FO$_{5}$PbSeV (Pbca) was studied in r2SCAN+D3, where its formation enthalpy equals -1.86 eV per atom.
Within r2SCAN0, CeN (Fm-3m) is found to have a unit cell dimension a of 5.199 angstrom. Measurements on it find a = 5.022 Å (rocksalt).
IrSi$_{3}$ (P6$_{3}$mc) was studied in MS2, where its total magnetic moment per atom equals 0.00 μB per atom.
KV2O4(IO3)3 (Ima2) was studied in r2SCAN+D4, where its formation enthalpy equals -1.30 eV per atom.
Ir$_{3}$La (R$\bar{3}$m) was studied in rVV10, where its unit cell dimension a equals 5.471 angstrom and its unit-cell edge length c equals 26.982 angstrom. Experiment gives it a = 5.32, c = 26.34 Å (rhombohedral PuNi3 type, hexagonal setting, diffraction).
OTl$_{2}$ (R$\bar{3}$m) was studied in DFT (PBEsol), where its calculated direct band gap equals 0.47 eV.
Within LAK, brunogeierite (Fe$_{2}$GeO$_{4}$) is found to have a spin moment per Fe atom of 3.55 μ_B. When Fe2GeO4 (Fd-3m) is measured, the ordered moment is 4.05 μB (for Fe, 1.8 K, neutron powder diffraction).
CdO (Fm$\bar{3}$m) was studied in MS2 (remark: without LO-TO splitting), where its highest-frequency Γ mode without LO–TO splitting equals 262 cm-1. Experiment gives it a highest zone-centre phonon of 262 cm⁻¹ (rocksalt, infrared measurements).
rock-salt NaCl (Fm-3m) was studied in BLYP, where its static dielectric constant ε$_{0}$ equals 7.2. In the lab, NaCl (Fm-3m) shows a static permittivity of 5.9 (rocksalt, at 1 kHz).
AsK$_{3}$S$_{11}$Ta$_{2}$ (Cc) (using the r²SCAN-relaxed structure) was studied in r2SCAN0, where its calculated direct band gap equals 3.73 eV. When it is measured, the optical gap is 2.21 eV (powder, electronic absorption spectroscopy).
Within DFT (PBE), L12 FeNi$_{3}$ (Pm$\bar{3}$m) is found to have a c$_{33}$ of 277 GPa, a c$_{44}$ of 131 GPa and a c$_{66}$ of 131 GPa. In experiments on it, the C44 is 124 GPa (298 K).
Lu5Si3 (P63/mcm) was studied in PBE0, where its unit cell dimension a equals 8.226 angstrom and its unit-cell edge length c equals 6.168 angstrom. In the lab, Lu5Si3 (P63/mcm) shows a = 8.2, c = 6.142 Å (diffraction).
Within r2SCANh, rock-salt KBr (Fm-3m) is found to have an effective isotropic shear modulus μ of 8.68 GPa, an E$_{iso}$ of 22.0 GPa, a polycrystalline Poisson's ratio ν of 0.268, a c$_{11}$ of 38.4 GPa, a c$_{12}$ of 4.6 GPa and a c$_{13}$ of 4.6 GPa. In experiments on KBr (Fm-3m), the shear modulus is 7.9 GPa, the Young's modulus is 27 GPa, the Poisson's ratio is 0.28 (polycrystal, 298 K), the C11 is 34 GPa (single crystal, 298 K) and the C12 is 5.6 GPa (single crystal, extrapolated to 0 K).
chalcopyrite AlCuTe$_{2}$ (lattice parameters and atomic positions from r2SCAN+rVV10) was studied in HSE06 hybrid DFT, where its calculated band-gap energy equals 2.22 eV. Measurements on it find a band gap of 2.18 eV (single crystal, 80 K, absorption edge from transmission and reflection).
LiO$_{8}$V$_{3}$ (P2$_{1}$/m) was studied in HSEsol, where its calculated band-gap energy equals 3.04 eV.
Within DFT-LDA, sulvanite (Cu$_{3}$S$_{4}$V) is found to have an atomic volume of 18.0 Å^3/atom. As measured, it has a volume of 19.59 Å³/atom (diffraction).
Within LC-ωPBE, kesterite-type Cu$_{2}$GeSe$_{4}$Zn (using the r²SCAN-relaxed structure) is found to have a calculated direct band gap of 5.49 eV. As measured, it has a band gap of 1.38 eV (powder, diffuse reflectance).
Within DD-r2SCANH with spin-orbit coupling, 1:2 ordered perovskite Ba$_{3}$MgO$_{9}$Ta$_{2}$ (using the r²SCAN-relaxed structure) is found to have a calculated band-gap energy of 5.76 eV.
Within LAK, CdCr$_{2}$Se$_{4}$ spinel is found to have a unit cell dimension a of 10.977 angstrom. As measured, it has a = 10.755 Å (spinel).
Li4GeS4 (Pnma) was studied in r2SCAN meta-GGA, where its formation enthalpy equals -1.21 eV per atom.
NiSbTi (F$\bar{4}$3m) was studied in RPBE, where its atomic volume equals 18.0 Å^3/atom. In experiments on it, the volume is 16.92 Å³/atom (diffraction).
Within revPBE, corundum-type Cr$_{2}$O$_{3}$ (remark: in its own antiferromagnetic order) is found to have a total magnetic moment per atom of 0.00 μB per atom.
Within optB88-vdW, PbBi2S4 (Pnma) is found to have an effective isotropic shear modulus μ of 24.5 GPa, an E$_{iso}$ of 62.6 GPa, a polycrystalline Poisson's ratio ν of 0.279, a c$_{11}$ of 61.5 GPa, a c$_{12}$ of 33.5 GPa and a c$_{13}$ of 24.4 GPa.
orthorhombic Cd$_{2}$O$_{4}$Sn was studied in BLYP, where its unit cell dimension a equals 5.694 angstrom, its cell length b equals 10.294 angstrom and its unit-cell edge length c equals 3.278 angstrom. In the lab, it shows a = 5.546, b = 9.888, c = 3.193 Å (diffraction, on the paper's own axes).
iseite (Mn$_{2}$Mo$_{3}$O$_{8}$) was studied in B3LYP, where its calculated direct band gap equals 2.93 eV.
Within B3LYP, tetragonal FeTe (P4/nmm) is found to have an atomic volume of 51.5 Å^3/atom. Measurements on FeTe (P63/mmc) find a volume of 17.67 Å³/atom (diffraction).
Au$_{3}$Ho (Pmmn) was studied in r2SCAN0, where its unit cell dimension a equals 4.974 angstrom, its cell length b equals 6.169 angstrom and its unit-cell edge length c equals 5.048 angstrom. When it is measured, a = 4.966, b = 6.06, c = 5.086 Å (diffraction, on the paper's own axes).
DyFeO$_{3}$ orthoferrite was studied in DFT (PBE), where its formation enthalpy equals -2.42 eV per atom. Experiment gives it a formation enthalpy of -1370 kJ/mol (298.15 K, solid-state electrochemical cells and DSC).
LBO (B$_{3}$LiO$_{5}$) was studied in rVV10, where its unit cell dimension a equals 8.395 angstrom, its cell length b equals 7.381 angstrom and its unit-cell edge length c equals 5.241 angstrom. In the lab, it shows a = 8.444, b = 7.378, c = 5.142 Å (293 K, diffraction, on the paper's own axes).
Within HSE06 hybrid DFT, α-IrV is found to have a spin moment per V atom of 0.81 μ_B.
C15 Cr$_{2}$Nb (Fd$\bar{3}$m) was studied in r2SCAN meta-GGA, where its unit cell dimension a equals 6.914 angstrom. Experiment gives it a = 6.99 Å (MgCu2 type).
Within vdW-DF-cx, CdGe$_{2}$Na$_{2}$Se$_{6}$ (Cc) is found to have a formation enthalpy of -0.57 eV per atom.